Calculated properties

ScWMn in Imma was studied in r2SCAN, where its atomic volume equals 17 Å³/atom.
Within r2SCAN, TlPdYb in P-62m, #189 is found to have an atomic volume of 22 Å³/atom. When it is measured, the volume is 22.35 Å³/atom (diffraction).